## KTl2VF6 (potassium thallium vanadium fluoride) in P-1
PBE+U results
volume: 18.6 Å³ per atom

## CaCuO2 (calcium copper oxide) in Cmcm
DFT (PBE) results
volume: 13.2 Å³ per atom

## CO2 in C2/c
DFT-LDA results
volume: 7.4 Å³ per atom
measured: CO2 (Pa-3): volume 14.82 Å³/atom (150 K, diffraction)

## CaMg2Bi2 intermetallic in P-3m1
DFT (PBEsol) results
volume: 29.5 Å³ per atom
measured: volume 29.76 Å³/atom (diffraction)

## Ba2BiNbO6 (barium bismuth niobium oxide) in P4/mmm, under 16 GPa
DFT-LDA results
volume: 14.1 Å³ per atom

## Al4As3PO16 in I-4
PET-MAD-S 1.6 (machine-learned potential) results
volume: 16.2 Å³ per atom

## Al3Sb2P in Cmc21
DFT (PBEsol) results
volume: 25.9 Å³ per atom

## CaCdO2 (calcium cadmium oxide) in P4/mmm
DFT-LDA results
volume: 12.8 Å³ per atom

## Sr2HfNbO6 (strontium hafnium niobium oxide) in P4/mmm
r2SCAN meta-GGA results
volume: 13.6 Å³ per atom

## AgPO3 in R3m
SevenNet-l3i5 (machine-learned potential) results
volume: 14.7 Å³ per atom
measured: AgPO3 (P21/c): volume 13.11 Å³/atom (diffraction)

## Mg2PBr in P3m1
RPBE+D3 results
volume: 23.0 Å³ per atom

## Cu5As (copper arsenide) in R32
DFT (PBEsol) results
volume: 12.3 Å³ per atom

## Mg4Ga2O7 (magnesium gallium oxide) in P63/mmc, under 16 GPa
MACE-MPA-0 (machine-learned potential) results
volume: 10.6 Å³ per atom

## BaCa2F6 in P-3m1, +1.6% biaxial strain in the (0001) plane
DFT (PBEsol) results
volume: 15.7 Å³ per atom

## Li2AuGa intermetallic in F-43m
r2SCAN+rVV10 results
volume: 14.5 Å³ per atom
measured: volume 14.81 Å³/atom (diffraction)

## Al8Te3Se2S3 in P4mm
SevenNet-0 (machine-learned potential) results
remark: doubtful: it relaxed to a cell whose proportions differ from the given one's by over 8%
volume: 26.2 Å³ per atom

## CaZnO2 (calcium zinc oxide) in R-3m, ordered, space group R3m, 50% unlike pairs
SevenNet-0 (machine-learned potential) results
volume: 12.0 Å³ per atom

## HfTi3Si4 (hafnium titanium silicide) in Pmmm
PET-OMAD-S (machine-learned potential) results
volume: 14.9 Å³ per atom

## TaSiC2 in P63mc
SevenNet-0 (machine-learned potential) results
volume: 12.2 Å³ per atom

## Pd5TlAs (palladium thallium arsenide) in P4/mmm, +2% uniaxial strain parallel to [100]
DFT (PBEsol) results
volume: 16.2 Å³ per atom

## MgAl2CGe in P3m1, at 6 GPa
PET-OMat-S (machine-learned potential) results
volume: 14.7 Å³ per atom

## L10 NiFe in P4/mmm
DFT (PBEsol) results
volume: 10.8 Å³ per atom
measured: volume 11.49 Å³/atom (diffraction)

## Ni2GeO4 in Fd-3m
CHGNet 0.3.0 (machine-learned potential) results
volume: 10.3 Å³ per atom

## CoAgCuAl intermetallic in I-4m2, biaxial ε_∥ = +1%, (001) plane
PET-OMat-S (machine-learned potential) results
volume: 13.7 Å³ per atom

## Ba2SnTiO6 (barium tin titanium oxide) in Amm2
PBEsol+U results
volume: 13.6 Å³ per atom

## In2Ga2SbP3 in Cmm2
PBE+D3 results
volume: 25.3 Å³ per atom

## RuSn2 intermetallic in P42/mnm
DFT (PBEsol) results
volume: 23.4 Å³ per atom
measured: RuSn2 (I4/mcm): volume 19.37 Å³/atom (diffraction)

## EuGe2-type CaSi2, biaxial ε_∥ = -2.25%, (11-20) plane
MACE-MPA-0 (machine-learned potential) results
volume: 20.5 Å³ per atom
measured: unstrained CaSi2 (P-3m1): volume 22.25 Å³/atom (diffraction)

## γ-Si3N4, under 20 GPa
DFT (PBE) results
volume: 7.9 Å³ per atom
measured: Si3N4 (P63/m) at ambient pressure: volume 10.40 Å³/atom (295 K, diffraction)

## NbAs (niobium arsenide) in P63/mmc
PET-OMAD-S (machine-learned potential) results
volume: 17.3 Å³ per atom
measured: NbAs (I41md): volume 17.39 Å³/atom (diffraction)

## ScTaB2 (scandium tantalum boride) in Pmn21, -1.5% uniaxial strain parallel to [010]
DFT (PBEsol) results
volume: 11.7 Å³ per atom

## GeSi7 in Cm, at 1.5 GPa
DFT (PBEsol) results
volume: 20.0 Å³ per atom